PET-MAD-S 1.6 (machine-learned potential) predicts that TaPdGe in #129 has a bulk modulus K of 153 GPa.
PBE+D3(BJ) predicts that PbF4 (lead(IV) fluoride) in #139 (2 GPa) has a static εr of 11.6.
PBE+D3(BJ) predicts that Ga8Se7S in #156 ((0001) plane strained biaxially by -2.4%) has a me* of 0.51 m₀.
GGA-PBE gives In2AlGaO6 in #146 ((0001) plane strained biaxially by -2%) a me* of 0.23 m₀.
GGA-PBE gives CdMnO2 in #166 (10 GPa) a lattice constant a of 3.199 Å, a unit cell dimension c of 15.73 Å, a theoretical density of 7.124 g/cm^3, a mean nearest-neighbour (NN) spacing of 2.228 Å, a smallest first-neighbour distance of oxygen of 2.188 Å and a longest O–X distance (X = first-shell neighbor) of 2.347 Å.
GGA-PBE gives CrFeB8 in #10 (-3% uniaxial strain parallel to [100]) (remark: doubtful) a DOS within ~0.2 eV of EF of 0.153 states/eV per atom.
SevenNet-0 (machine-learned potential) gives MgF2 (magnesium difluoride) in #205 a cell volume per atom of 10.4 A^3/atom. In experiments on MgF2 (P42/mnm), the volume is 10.88 Å³/atom (diffraction).
r²SCAN gives gamma-trisilicon tetranitride (remark: doubtful: it includes the strain energy of another functional's geometry) a formation enthalpy of -1.16 eV atom⁻¹. As measured, it has a formation enthalpy of -776 kJ/mol (powder, oxide melt drop solution calorimetry).